First-principles data

Mo₁₆Ru₁₉Ir₁₈Zn₂₇ (space group Amm2) | DFT-r2SCAN | cell volume per atom 14.1 Å^3/atom
Rb₂ZnSnO₄ (space group Pca2₁), (101) facet | DFT-r2SCAN | surface energy 0.58 J/m²
RbSr3N8 (space group P4/nmm) | r2SCAN+rVV10 | magnetic moment per atom 0.00 μB per atom
TaBO4 (space group I41/amd), interstitial Au | the study of a defect (r2SCAN, against HSE06's band edges) | defect formation energy for a midgap Fermi level, minimized over the allowed atomic chemical potentials 8.67 eV | mid-gap formation enthalpy ΔHf of the Au interstitial (Δμ_Au = 0 relative to the element) 8.67 eV
CaAl₂O₄ (space group Fd-3m) | GW (G0W0@r2SCAN) | computed band-gap energy 7.15 eV
LuAgSe₂ (space group Pnma), (101) facet | DFT-r2SCAN (remark: perhaps lowered by a distortion) | surface energy 0.47 J/m²
Ba4N2I (space group P2/m) | r2SCAN+rVV10 | density ρ 4.90 g/cm³ | cohesive energy 3.82 eV/atom
SrB₂S₄ (space group P2₁/c) | DFT-HSE06 | computed band-gap energy 3.82 eV
Cu₃Mn₂TaO₆ (space group C2/m), (100) facet | DFT-r2SCAN | surface energy 0.69 J/m²
BAs (space group R-3m), (0001) facet | r2SCAN+rVV10 | surface energy 1.80 J/m²
Zr₃NiSb₇ (space group Pnma) | DFT-r2SCAN | cell volume per atom 22.9 Å^3/atom [experimental value: volume 22.50 Å³/atom (295 K, diffraction)]
sillimanite (Al₂SiO₅) | DFT-r2SCAN | magnetic moment per atom 0.00 μB per atom
alpha-AgGaO₂ (space group R-3m) | r2SCAN+rVV10 | heat of formation -1.47 eV/atom
AgVMoO5(TeO3) (space group P21/c) | DFT-HSE06 | computed Eg (direct) 3.94 eV
HfZrO4 (space group P21/c) | DFT-r2SCAN | cell volume per atom 13.2 Å^3/atom
K₃Pd₈Hg (space group P6₃/mmc), point defect Hᵢ | DFT-r2SCAN | Eb of one added H atom 0.68 eV | change in cell volume induced by one extra hydrogen atom 5.8 Å³ | total magnetic moment of the cell with one extra H atom relative to the pristine cell 0.00 μ_B
BaTeO₃ (space group P2₁/m) | DFT-HSE06 | computed band-gap energy 3.90 eV [experimental value: optical gap 3.8 eV (from a Tauc plot for direct transitions, at an unstated temperature, by diffuse reflectance, on a powder)]
CaAlCrO₄ (space group P2₁/m) | DFT-r2SCAN | cell volume per atom 10.8 Å^3/atom
Ni(NO3)2 (space group P-1) | r2SCAN+U+rVV10 | heat of formation -0.53 eV/atom [experimental value: Ni(NO3)2 (phase not stated): formation enthalpy -101.5 kcal/mol (298 K)]
Ba₃₁CaTi₇SiN₃₂ (space group P1), (010) facet | DFT-r2SCAN (remark: may be polar) | surface energy 0.67 J/m²
Zr2SnC MAX phase (space group P63/mmc), dilute Cu solute | DFT-r2SCAN | solution energy of Cu 0.68 eV | copper solution energy E_sol at saturation 0.71 eV | ΔV per Cu atom -2.9 Å³ | solution enthalpy difference (at saturation minus from the element) 0.03 eV
Nb₂VS₄ (space group P2₁/m), (20-1) facet | DFT-r2SCAN | WF 4.84 eV
La₂Mn₂O₃Se₂ (space group I4/mmm) | DFT-HSE06 | computed band-gap energy 2.56 eV [experimental value: optical gap 1.56 eV (single crystal, dark exciton)]
SrCuSbS3 (space group Pmn21) | r2SCAN+rVV10 | shear modulus G 19 GPa | Young's modulus E 49 GPa
AgMg₂InS₄ (space group Cm) | DD-RSH-CAM with spin-orbit coupling | computed band-gap energy 2.51 eV
Cd2BeTe3 (space group Cmc21), carriers: electrons | HSE06 with spin-orbit coupling where it matters, at 300 K | m*_DOS,e (HSE06) 0.14 mₑ
CrMnSi2 (space group P21), (10-2) surface | r2SCAN+rVV10 | surface energy 2.30 J/m²
Ta₆Ni₁₆Ga₄Ge₃ (space group I4/mmm) | DFT-r2SCAN | shear modulus G 103 GPa | Young's modulus E 268 GPa
MgZnO₂ (space group Pmmn) | DFT-r2SCAN | heat of formation -2.25 eV/atom
GaAlSbAs (space group R3m), (10-11) facet | r2SCAN+rVV10 | surface energy 0.87 J/m²
Ba₇Cu₈PdSi₁₆O₄₈ (space group Cm) | DFT-HSE06 | computed band-gap energy 3.21 eV
SrThCu₂Ge₂N₂ (space group P4mm) | DFT-PBEsol | shear modulus G 63 GPa | Young's modulus E 162 GPa